Within PBEsol, orthorhombic Mg2Zn3Te5 [#44] is found to have an atomic volume of 30.0 A^3/atom.
monoclinic In6P4SbAs [#8] was studied in PBEsol, where its atomic volume equals 27.3 A^3/atom.
Within LDA, tetragonal RuCoGa2 [#123] is found to have an atomic volume of 12.3 A^3/atom.
Within WC, cubic HfVW2 [#216] is found to have an atomic volume of 16.1 A^3/atom.
trigonal AcScTeO6 [#149] was studied in r²SCAN+D3(BJ), where its atomic volume equals 14.6 A^3/atom.
rhombohedral KCoTe2 [#160] was studied in r²SCAN, where its atomic volume equals 26.5 A^3/atom.
Ga2AlAs3 [I-4m2] (+1% biaxial strain in the (001) plane) was studied in PET-OMAD-S (machine-learned potential), where its atomic volume equals 23.0 A^3/atom.
Within PET-OMAD-S (machine-learned potential), SrAsH [P21/m] is found to have an atomic volume of 21.3 A^3/atom.
ZrTiSe2Te2 [P3m1] (-1% uniaxial strain along [11-20]) was studied in HSE06+D3(BJ), where its atomic volume equals 24.1 A^3/atom.
tetragonal Zr2TiAg [#131] was studied in PBEsol, where its atomic volume equals 19.2 A^3/atom.
tetragonal V2Pd [#129] was studied in vdW-DF-cx, where its atomic volume equals 13.6 A^3/atom.
Within r²SCAN, orthorhombic Sc2Se2Te [#71] is found to have an atomic volume of 27.1 A^3/atom.
Within MS1, Pt5Al [P4/mmm] is found to have an atomic volume of 14.5 A^3/atom.
Within PBEsol, rhombohedral LiNO3 [#155] is found to have an atomic volume of 10.1 A^3/atom.
orthorhombic Cu2Si [#71] was studied in vdW-DF-cx, where its atomic volume equals 12.1 A^3/atom.
monoclinic Ag2Ga2TeS3 [#5] was studied in HSE06, where its atomic volume equals 23.8 A^3/atom.
Within mBEEF, LuAl2Si2 [P-3m1] (+0.8% biaxial strain in the (0001) plane) is found to have an atomic volume of 19.3 A^3/atom.
Within rVV10, alpha-SnO [#129] is found to have an atomic volume of 18.7 A^3/atom. In experiments on SnO (P4/nmm), the volume is 17.46 Å³/atom (diffraction).
ScHgGaAl [Pmmm] was studied in SevenNet-l3i5 (machine-learned potential), where its atomic volume equals 18.8 A^3/atom.
Within HSE06, BaCdO2 [P3121] is found to have an atomic volume of 19.6 A^3/atom. Experiment gives BaCdO2 (Pnma) a volume of 16.86 Å³/atom (diffraction).
tetragonal Hf3TiC2N2 [#99] was studied in MACE-MPA-0 (machine-learned potential), where its atomic volume equals 11.6 A^3/atom.
Within LDA, rhombohedral CaSrNF [#160] is found to have an atomic volume of 16.4 A^3/atom.
tetragonal ZnSnP2 [#115] (-1% biaxial strain in the (001) plane) was studied in PBEsol, where its atomic volume equals 22.0 A^3/atom.
Within PBEsol, rhombohedral LaInSe2 [#160] is found to have an atomic volume of 30.5 A^3/atom.
Within SCAN+rVV10, ilmenite-type ZnSiO3 is found to have an atomic volume of 8.9 A^3/atom. Measurements on ZnSiO3 (C2/c) find a volume of 11.05 Å³/atom (diffraction).
Within Stillinger-Weber (force field), rhombohedral Hg2Zn3SSe4 [#160] (+3.6% biaxial strain in the (11-20) plane) is found to have an atomic volume of 25.1 A^3/atom.
hexagonal close-packed Zn (started as hcp) was studied in MACE-MPA-0 (machine-learned potential), where its atomic volume equals 15.2 A^3/atom. As measured, it has a volume of 15.21 Å³/atom (diffraction).
tetragonal HfTiAl2 [#123] was studied in r²SCAN+SOC, where its atomic volume equals 17.3 A^3/atom.
tetragonal InAl4N5 [#82] was studied in r²SCAN, where its atomic volume equals 11.3 A^3/atom.
tetragonal Cr4Ru [#87] (-1% biaxial strain in the (001) plane) was studied in r²SCAN, where its atomic volume equals 11.7 A^3/atom.
Within SOGGA, tetragonal Ba2RuAgC [#123] is found to have an atomic volume of 25.1 A^3/atom.
Within PET-OMAD-S (machine-learned potential), orthorhombic Ir2AgZn3 [#65] is found to have an atomic volume of 13.8 A^3/atom.